At the HSE06 level, Sc4SiSe3 [I4/mmm] (-2% uniaxial strain along [100]) shows a density of states within about 0.2 eV of the Fermi level of 0.309 states/eV per atom, an energy relative to the unstrained cell of 5.537 meV/atom and a uniaxial stress, positive in tension of -4.546 GPa. According to MACE-MPA-0+D3(BJ) (machine-learned potential), tetragonal Ag1 Li1 O4 Sr2 [P4/mmm] (+3% uniaxial deformation along [001], cell otherwise fixed) (remark: without LO-TO splitting) has a highest zone-center phonon frequency of 548 cm-1. Experimentally, Cu1 Mg2 (Fddd) has a volume of 18.22 Å³/atom (diffraction). At the r2SCAN+rVV10 level, hexagonal Cu1 Mg2 [P63/mmc] shows a volume of 17.2 Å³/atom. At the PBEsol level, CdHg2ZnTeS3 [Amm2] (+2.25% shear strain between [010] and [001]) (remark: without LO-TO splitting) shows a highest zone-center phonon frequency of 287 cm-1. At the rVV10 level, monoclinic Mo1 Se2 Te2 Ti1 [P2/m] shows a bulk modulus of 38 GPa. According to PBEsol, RhNiCu2 [Fm-3m] has a volume of 11.8 Å³/atom. At the MS-B86bl level, orthorhombic Cr1 Rh1 [Pmma] shows a density of states within about 0.2 eV of the Fermi level of 1.008 states/eV per atom and a mean Fermi velocity of 3.538 10⁵ m/s. According to vdW-DF, monoclinic F1 Sc1 Se1 [C2/m] (remark: without LO-TO splitting) has a highest zone-center phonon frequency of 352 cm-1. According to optB88-vdW, tetragonal Ca1 Hf1 Sb1 [P4/nmm] has a formation energy of -0.71 eV/atom. According to MACE-MPA-0 (machine-learned potential), Lu2AuZn [Pm] has a formation energy of -0.62 eV/atom. At the r2SCAN level, LaMg [Cmcm] shows a lowest optical phonon at the zone centre (negative if imaginary) of -35.85 cm⁻¹. At the HSE06 level, tetragonal Ca4 Ga2 O13 Sc4 [I-42m] (remark: doubtful: it includes the strain energy of another functional's geometry) shows an energy of mixing from Ca4Sc6O13 and Ca4Ga6O13 in the I-43m structure of 2.540 meV/atom. According to PBEsol, ZrTi2Pd [P4/mmm] has a phonon-limited resistivity at 300 K of 33.8 μΩ cm. At the HSE12s level, MoIr3 [P63/mmc] shows a calculated band gap of 0.00 eV. According to HSE06, tetragonal Al1 Ga2 Ir3 [P4/mmm] (ε_biax = +1.5% in the (001) plane, all other strains zero) has a calculated band gap of 0.00 eV. At the PBEsol level, D022 VAl3 (shear strain of +4.5% between the [100] and [001] directions) (remark: without LO-TO splitting) shows a highest zone-center phonon frequency of 394 cm-1. At the HSE06 level, orthorhombic Ag1 Al3 Pt1 Ru1 [Amm2] shows a lowest optical phonon at the zone centre (negative if imaginary) of 25.29 cm⁻¹. At the PBEsol level, rhombohedral In2 Pd1 [R-3m] (cell parameters taken from AgIn2) shows a lowest optical phonon at the zone centre (negative if imaginary) of 48.28 cm⁻¹. At the r2SCAN+SOC level, Ge2Si3C2 [R3m] (at 4 GPa) shows a density of states within about 0.4 eV of the Fermi level of 0.136 states/eV per atom. At the PBEsol level, rhombohedral Cd4 S1 Te3 [R3m] (remark: without LO-TO splitting) shows a highest zone-center phonon frequency of 264 cm-1. According to r2SCAN+rVV10, rhombohedral Cd1 Ge1 N2 [R3m] has a density of states within about 0.2 eV of the Fermi level of 0.115 states/eV per atom. According to PET-OMat-S (machine-learned potential), tetragonal Sc1 Si1 Zn2 [P4/mmm] has a shear modulus (Hill average) of 50.12 GPa, a Young's modulus (Hill average) of 125.3 GPa, an elastic constant C11 of 145.0 GPa, an elastic constant C12 of 76.08 GPa, an elastic constant C13 of 47.79 GPa and an elastic constant C33 of 127.4 GPa. According to MS-B86bl, trigonal C3 Hf2 Nb1 [P-3m1] (ε_[0001] = -0.8%, uniaxial) has a volume of 11.9 Å³/atom. At the PBEsol level, rhombohedral Au3 In2 Sc2 [R-3m] shows a volume of 20.7 Å³/atom.